Computed values

Calculations on Pt2S2SiSn (space group No. 4) with GGA-PBEsol yield a formation energy of -0.7 eV/atom.
With r²SCAN, we obtain for AgZnAsSe4 (space group I-4) a formation energy of -0.3 eV/atom.
Calculations on yttrium orthoniobate (space group No. 65) with HSE yield a formation energy of -3.1 eV/atom.
With SevenNet-l3i5 (machine-learned potential), we obtain for Ag2CdSiSe3Te (space group Cm) a formation energy of -0.3 eV/atom.
Calculations on Cu2CdVS2Se2 (space group Fmm2) with SevenNet-l3i5 (machine-learned potential) yield a formation energy of -0.5 eV/atom.
With MS-PBEl, we obtain for Y5RuAl4 (space group P4/mmm) (remark: doubtful: it includes the strain energy of another functional's geometry) a formation energy of -0.4 eV/atom.
With HSE, we obtain for Au3Mg2Y2Zn (space group No. 107) a formation energy of -0.6 eV/atom.
Calculations on Ba3NbO8Ta (space group No. 160) with r²SCAN yield a formation energy of -3.2 eV/atom.
With GGA-PBEsol, we obtain for Zn2TiPbO6 (space group R3) a formation energy of -1.7 eV/atom.
Calculations on Ga2MgSr (space group No. 225) with HSE yield a formation energy of -0.3 eV/atom.
Calculations on Ag2CaLa (space group No. 225) with LDA yield a formation energy of -0.3 eV/atom.
Calculations on silver(II) trifluoromethanesulfonate (space group No. 2) with LDA (remark: doubtful: it includes the strain energy of another functional's geometry) yield a formation energy of -1.4 eV/atom.
Calculations on IrLa2Ni (space group No. 160) with vdW-DF2 yield a formation energy of -0.6 eV/atom.
With GGA-PBEsol, we obtain for Cs3O2S2V (space group No. 44) a formation energy of -1.7 eV/atom.
With PET-OMat-S (machine-learned potential), we obtain for PRhY (space group No. 189) a formation energy of -1.2 eV/atom.
Calculations on dicesium telluride (space group No. 62) with WC (remark: doubtful: it includes the strain energy of another functional's geometry) yield a formation energy of -1.0 eV/atom. When it is measured, the formation enthalpy is -363 kJ/mol (at 298.15 K, by solution calorimetry).